DFT results

We ran HSEsol on Cs2BiCuCl6 (P4mm, no. 99) and found that its theoretical least direct gap is 1.15 eV and its density is 4.33 g/cm³.
When Ca2C2S (P4/nmm, no. 129) is calculated with HSE06 hybrid DFT, the theoretical least direct gap is 3.78 eV.
We ran r2SCAN meta-GGA on PbSnS3 (Cmce, no. 64) and found that its net magnetic moment is 0.00 μB/atom.
When Be2NH (R-3m, no. 166) is calculated with GGA-PBE, the net magnetic moment is 0.00 μB/atom.
We ran GGA-PBE on Sr3Re2O9 (R-3m, no. 166) and found that its formation energy is -2.29 eV/atom.
We ran HSE06 hybrid DFT on SrTh2I6 (C2/m, no. 12) and found that its theoretical least direct gap is 0.90 eV.
When K2Fe2O(AsO4)2 (Pnma) is calculated with r2SCAN+U, the formation energy is -1.77 eV/atom.
When ScICl (C2/m) is calculated with r2SCAN+rVV10, the volume is 27.9 Å³/atom.
We ran HSE06 hybrid DFT on GaAl(BO3)2 (R-3, no. 148) and found that its theoretical band gap is 7.06 eV.
We ran r2SCAN meta-GGA on V2O5 (I41) and found that its theoretical least direct gap is 2.97 eV. Measurements on V2O5 (Pmmn) find a smallest direct gap of 2.3 eV (powder, diffuse reflectance).
When LiNiN (P4/mmm, no. 123) is calculated with r2SCAN meta-GGA, the bulk modulus is 97 GPa.
We ran r2SCAN meta-GGA on EuOs2As2 (I4/mmm) and found that its formation energy is -0.43 eV/atom.
When CoPtF6 (R-3, no. 148) is calculated with r2SCAN meta-GGA, the formation energy is -1.84 eV/atom.
When Sr2CrRuO6 (Cmc21) (double counting: following, kelvin: 600) is calculated with PBEsol+DMFT at 600 K, paramagnetic, the paramagnet's gap by DMFT is 0.8 eV, the paramagnet's largest lasting local moment along one axis by DMFT is 2.7 μB and the largest instantaneous local moment along one axis by DMFT is 2.97 μB.
When Na2Hg3O4 (C2/m, no. 12) is calculated with r2SCAN meta-GGA, the formation energy is -0.81 eV/atom.
When Ti2TcFe (Fm-3m, no. 225) is calculated with r2SCAN meta-GGA, the formation energy is -0.37 eV/atom.
We ran GGA-PBE on Li2BeH4 (Fd-3m, no. 227) and found that its formation energy is -0.23 eV/atom.
When Gd(OH)2Cl·H2O (C2/m, no. 12) is calculated with r2SCAN+rVV10, the theoretical band gap is 3.58 eV.
When Ti2SnO6 (P21/c, no. 14) is calculated with r2SCAN meta-GGA, the density is 5.17 g/cm³, the energy above competing phases is 31 meV/atom and the cohesive energy is 6.11 eV/atom.
When Li4IrO5 (C2/c, no. 15) is calculated with r2SCAN meta-GGA, the theoretical least direct gap is 0.74 eV.
We ran GGA-PBE on HfSiS (P4/nmm) and found that its volume is 16.8 Å³/atom. Experiment gives it a volume of 16.52 Å³/atom (diffraction).
We ran HSE06 hybrid DFT on MnCr4VS8 (P2/m, no. 10) and found that its density is 3.87 g/cm³.
When CrMoF6 (Fm-3m, no. 225) is calculated with GGA-PBE, the theoretical band gap is 0.43 eV.
We ran GGA-PBE on Ta3Nb2Si2B (Fmmm, no. 69) and found that its formation energy is -0.65 eV/atom.